First-principles data

DFT-PBEsol gives BaCaPtO3 (C2/m, No. 12) (remark: doubtful) a one-third of the trace of the high-frequency dielectric tensor of 6.580 and a static refractive index n(0) averaged over directions of 2.565.
DFT-r2SCAN predicts that ZnCd2Te3 (Cmc21, No. 36) has a one-third of the trace of the high-frequency dielectric tensor of 7.463 and a static refractive index n(0) averaged over directions of 2.732.
DFT-r2SCAN gives AgInGeS4 (I-4, No. 82) a one-third of the trace of the high-frequency dielectric tensor of 5.651 and a static refractive index n(0) averaged over directions of 2.377.
DFT (LDA) predicts that Ti2Pt2GeSi (R3m) (remark: doubtful) has a one-third of the trace of the high-frequency dielectric tensor of 18.62 and a static refractive index n(0) averaged over directions of 4.315.
r2SCAN+D3(BJ) predicts that K2SrOsO6 (Fm-3m, No. 225) (remark: doubtful) has a one-third of the trace of the high-frequency dielectric tensor of 3.928 and a static refractive index n(0) averaged over directions of 1.982.
HLE16 gives Cs2GaCl5 (I4mm, No. 107) a one-third of the trace of the high-frequency dielectric tensor of 2.163, a static refractive index n(0) averaged over directions of 1.471 and a linear birefringence (e-ray index minus o-ray index) of -0.032.
AM05 gives Mg2SiSe4 (I-42m, No. 121) a one-third of the trace of the high-frequency dielectric tensor of 4.971, a static refractive index n(0) averaged over directions of 2.230 and a linear birefringence (e-ray index minus o-ray index) of 0.024.
r2SCAN+D3(BJ) gives SrPdO3 (C2/m) (+2% biaxial strain in the (010) plane, other dimensions held) a one-third of the trace of the high-frequency dielectric tensor of 5.455 and a static refractive index n(0) averaged over directions of 2.336.
DFT-r2SCAN predicts that LuScS2O6ClF (Pm, No. 6) has a one-third of the trace of the high-frequency dielectric tensor of 2.988 and a static refractive index n(0) averaged over directions of 1.729.
DFT-r2SCAN gives NaGeH3 (P21/m) a one-third of the trace of the high-frequency dielectric tensor of 3.810 and a static refractive index n(0) averaged over directions of 1.952.
DFT-r2SCAN predicts that SrGaAlTe4 (P4/nbm) has a one-third of the trace of the high-frequency dielectric tensor of 7.013 and a static refractive index n(0) averaged over directions of 2.648.
EV93 predicts that KH2I (Pmmn, No. 59) has a one-third of the trace of the high-frequency dielectric tensor of 2.197 and a static refractive index n(0) averaged over directions of 1.482.
r2SCAN+D4 gives zinc-blende BeSe (F-43m) (at 10 GPa) a one-third of the trace of the high-frequency dielectric tensor of 5.732, a static refractive index n(0) averaged over directions of 2.394 and a linear birefringence (e-ray index minus o-ray index) of 0.000. When BeSe (F-43m) at ambient pressure is measured, the electronic permittivity is 6.1.
r2SCAN+D4 predicts that LuAu2GaS4 (I-4, No. 82) (remark: doubtful) has a one-third of the trace of the high-frequency dielectric tensor of 7.411 and a static refractive index n(0) averaged over directions of 2.722.
r2SCAN+D4 gives RbAuSe2O8 (P-1, No. 2) a one-third of the trace of the high-frequency dielectric tensor of 3.216 and a static refractive index n(0) averaged over directions of 1.793.
DFT (LDA) gives lithium niobate-type ZnGeO3 a one-third of the trace of the high-frequency dielectric tensor of 4.696, a static refractive index n(0) averaged over directions of 2.167 and a linear birefringence (e-ray index minus o-ray index) of -0.018.
r2SCAN+D3(BJ) predicts that FrAgS (Cmcm, No. 63) has a one-third of the trace of the high-frequency dielectric tensor of 4.139 and a static refractive index n(0) averaged over directions of 2.034.
DFT-r2SCAN gives BeCd4SSe4 (Imm2) (remark: doubtful) a one-third of the trace of the high-frequency dielectric tensor of 6.231 and a static refractive index n(0) averaged over directions of 2.496.
r2SCAN+D3(BJ) gives monoclinic AlNbO4 (C2/m, No. 12) a one-third of the trace of the high-frequency dielectric tensor of 3.915 and a static refractive index n(0) averaged over directions of 1.979.
DFT-PBEsol gives BaGeP2 (I-42d, No. 122) (remark: doubtful) a one-third of the trace of the high-frequency dielectric tensor of 11.61 and a static refractive index n(0) averaged over directions of 3.407.
r2SCAN+D3(BJ) gives KLi2SbSe2S2 (Fmm2, No. 42) a one-third of the trace of the high-frequency dielectric tensor of 4.601 and a static refractive index n(0) averaged over directions of 2.145.
r2SCAN+D3(BJ) predicts that LiGe2H3O5 (P1, No. 1) has a one-third of the trace of the high-frequency dielectric tensor of 2.808 and a static refractive index n(0) averaged over directions of 1.676.
DFT-PBEsol predicts that GaAlB2As4 (Amm2, No. 38) (remark: doubtful) has a one-third of the trace of the high-frequency dielectric tensor of 12.52 and a static refractive index n(0) averaged over directions of 3.539.
DFT-PBEsol gives CsNa2SbS4 (I-42m, No. 121) a one-third of the trace of the high-frequency dielectric tensor of 3.981, a static refractive index n(0) averaged over directions of 1.995 and a linear birefringence (e-ray index minus o-ray index) of 0.014.